DFT results

We ran PBEsol+SOC on rhombohedral Ag$_{6}$Co (R$\bar{3}$) and found that its magnetization M is 0.25 μ_B/atom.
When half-Heusler ErNiSb is calculated with HSE12s, the magnetization M is 1.00 μ_B/atom.
When RuCoPbO6 (P312) (-2.25% uniaxial strain along [0001]) is calculated with r2SCAN-L, the magnetization M is 0.13 μ_B/atom.
When orthorhombic Fe$_{2}$Pd$_{3}$Pt$_{2}$Ni (Amm2) is calculated with DFT-PBEsol, the magnetization M is 0.97 μ_B/atom.
We ran hybrid DFT (HSE06) on tetragonal Mg$_{4}$CuO$_{5}$ (I4/m) and found that its magnetization M is 0.10 μ_B/atom.
When L10 CoPt (under +1.12% shear between [100] and [001]) is calculated with DFT-PBEsol, the magnetization M is 1.08 μ_B/atom. Experimentally, unstrained CoPt (P4/mmm) has a net moment of 1.2 μB/atom.
When LiMgLa2Co2Si4 (C222) is calculated with HSEsol, the magnetization M is 0.33 μ_B/atom.
When rhombohedral Zr$_{3}$MoSe$_{6}$ (R$\bar{3}$) is calculated with DFT (r2SCAN), the magnetization M is 0.17 μ_B/atom.
When triclinic CrWO$_{4}$ (P$\bar{1}$) is calculated with BLYP, the magnetization M is 0.50 μ_B/atom.
When monoclinic Mo$_{5}$CrN$_{6}$ (C2/m) is calculated with DFT (LDA), the magnetization M is 0.26 μ_B/atom.
We ran DFT (r2SCAN) on tetragonal Ti$_{6}$Fe$_{2}$Co$_{3}$Ir (I4mm) (-3% (110) biaxial strain) and found that its magnetization M is 0.30 μ_B/atom.
When Hf2MnSe3S3 (Cm) is calculated with r2SCAN+rVV10, the magnetization M is 0.33 μ_B/atom.
We ran DFT-PBEsol on UPdAl (P-62m) and found that its magnetization M is 0.70 μ_B/atom.
We ran DFT (r2SCAN) on orthorhombic FeCoNi$_{14}$ (Amm2) and found that its magnetization M is 0.95 μ_B/atom.
We ran DFT-PBEsol on tetragonal Ba$_{3}$Tb$_{2}$O$_{5}$Cl$_{2}$ (I4/mmm) (+1.2% (110) biaxial strain) and found that its magnetization M is 1.00 μ_B/atom.
When trigonal RuRh$_{4}$Ni$_{5}$ (P3m1) (+2.25% (0001) biaxial strain) is calculated with DFT (r2SCAN) (remark: doubtful), the magnetization M is 0.57 μ_B/atom.
When orthorhombic SrPdFeAs$_{2}$ (F222) (ε = +2.4% along [001], all other strain components zero) is calculated with DFT-PBEsol, the magnetization M is 0.00 μ_B/atom.
We ran DFT-PBEsol on orthorhombic CoNiB (Aem2) (-1.5% (100) biaxial strain) (remark: doubtful) and found that its magnetization M is 0.21 μ_B/atom.
When trigonal BaMnOsO$_{6}$ (P312) is calculated with SCAN, the magnetization M is 0.56 μ_B/atom.
We ran DFT (r2SCAN) on orthorhombic Mn$_{3}$Fe$_{2}$Co$_{2}$ (Fmmm) (under uniaxial strain of +2.4% in the [001] direction) and found that its magnetization M is 2.89 μ_B/atom.
We ran BLYP on orthorhombic Rb$_{2}$MnBr$_{4}$ (Fmmm) (ε = +2% along [001], all other strain components zero) and found that its magnetization M is 0.00 μ_B/atom.
We ran DFT (r2SCAN) on tetragonal PrAgAl$_{3}$ (I4mm) ((100) biaxial strain, ε$_{∥}$ = +1.5%, ε$_{⊥}$ = 0) and found that its magnetization M is 0.48 μ_B/atom.
When tetragonal Mn$_{2}$CrSe$_{4}$ (P$\bar{4}$2m) (at the lattice parameters of Cu$_{2}$CrSe$_{4}$) is calculated with rev-vdW-DF2 (remark: doubtful), the magnetization M is 0.46 μ_B/atom.
When MoPd3 (Pm-3m) is calculated with mBEEF, the magnetization M is 0.00 μ_B/atom.